Simulation summary

GeSe2 (germanium(IV) selenide) (space group Fdd2), (010) surface, against: water / r²SCAN+rVV10 (remark: about 0.4 eV more on a face of like energy) / ionization potential (semilocal DFT) 5.91 eV / semilocal EA 4.09 eV
wurtzite-derived N3PZn2, (310) surface / r²SCAN+rVV10 / ionization potential (semilocal DFT) 6.44 eV / semilocal EA 3.31 eV
MgSnO3 (space group R3c), (11-20) surface, against: InP / r²SCAN / ionization potential (semilocal DFT) 8.29 eV / semilocal EA 5.10 eV
cubic barium metastannate (space group Pm-3m), (100) surface, atoms: as cut / r²SCAN+rVV10 (remark: from the mean of two faces 2.7 eV apart) / ionization potential (semilocal DFT) 4.76 eV / semilocal EA 3.09 eV; vs observed: BaSnO3 (Pm-3m): ionisation energy 7.01 eV, electron affinity 3.91 eV
Ag2S4SiZn (space group Pc), (010) surface, atoms: as cut / r²SCAN+rVV10 / ionization potential (semilocal DFT) 5.46 eV / semilocal EA 3.22 eV
BeCdP4Si2 (space group I-4), (110) surface / r²SCAN (remark: from the mean of two faces 0.4 eV apart) / ionization potential (semilocal DFT) 5.66 eV / semilocal EA 4.04 eV
zinc-blende GaAs (space group F-43m), (110) surface, against: water / r²SCAN / ionization potential (semilocal DFT) 5.12 eV / semilocal EA 4.17 eV; vs observed: ionisation energy 5.47 eV ((110) face), electron affinity 4.07 eV (single crystal, (110) face, photoelectric threshold minus gap)
NiSO4 (nickel sulphate) (space group Cmcm), (112) surface / r²SCAN+U+rVV10 / ionization potential (semilocal DFT) 8.28 eV / semilocal EA 4.49 eV
BaNNbO2 (space group P4/mmm), (201) surface, atoms: as cut / r²SCAN+rVV10 / ionization potential (semilocal DFT) 3.28 eV / semilocal EA 3.07 eV
Ba2Bi2O5 (space group P2_1/c), (100) surface, atoms: as cut, against: GaAs / r²SCAN+rVV10 / ionization potential (semilocal DFT) 6.22 eV / semilocal EA 4.04 eV
Cd2S3Zn (space group Cmc2_1), (110) surface / r²SCAN+rVV10 / ionization potential (semilocal DFT) 6.32 eV / semilocal EA 4.43 eV
BrSeTb (space group Pmmn), (010) surface / r²SCAN+rVV10 (remark: 4f levels left out) / ionization potential (semilocal DFT) 6.24 eV / semilocal EA 3.56 eV
MgHfO3 (space group R-3), (0001) surface, against: TiO2 / r²SCAN+rVV10 (remark: about 1.5 eV more on a face of like energy) / ionization potential (semilocal DFT) 5.99 eV / semilocal EA 0.41 eV
Cs2GeO2Se (space group P2_1/c), (100) surface / r²SCAN+rVV10 / ionization potential (semilocal DFT) 3.27 eV / semilocal EA 0.03 eV
MgSnF6 (magnesium hexafluorostannate) (space group R-3), (01-12) surface, atoms: as cut / r²SCAN+rVV10 / ionization potential (semilocal DFT) 11.32 eV / semilocal EA 5.01 eV
O7Sn2Ta2 (space group Cmc2_1), (010) surface, atoms: as cut / r²SCAN / ionization potential (semilocal DFT) 5.10 eV / semilocal EA 2.94 eV
ordered Mg0.8Cd0.2Te (space group P3m1), (11-20) surface / r²SCAN+rVV10 / ionization potential (semilocal DFT) 5.76 eV / semilocal EA 3.63 eV
ordered GaSe0.75S0.25 (space group P-6m2), (0001) surface / r²SCAN+rVV10 / ionization potential (semilocal DFT) 5.22 eV / semilocal EA 3.81 eV
As2MgZn2 (space group P-3m1), (0001) surface, against: InP / r²SCAN+rVV10 / ionization potential (semilocal DFT) 4.29 eV / semilocal EA 3.80 eV
ordered SnTe0.25S0.75 (space group Pmn2_1), (100) surface / r²SCAN+rVV10 / ionization potential (semilocal DFT) 4.37 eV / semilocal EA 3.80 eV
BaMg2P2 (space group P-3m1), (11-20) surface / r²SCAN+rVV10 / ionization potential (semilocal DFT) 4.21 eV / semilocal EA 2.77 eV
Ca2CdO4Sr (space group Cmmm), (010) surface, atoms: as cut / r²SCAN+rVV10 (remark: from the mean of two faces 0.6 eV apart) / ionization potential (semilocal DFT) 4.39 eV / semilocal EA 1.22 eV
AlCOSc (space group P6_3mc), (11-20) surface / r²SCAN+rVV10 / ionization potential (semilocal DFT) 4.29 eV / semilocal EA 2.81 eV
Al2SiTe (space group I-42d), (110) surface, atoms: as cut / r²SCAN+rVV10 / ionization potential (semilocal DFT) 4.99 eV / semilocal EA 3.76 eV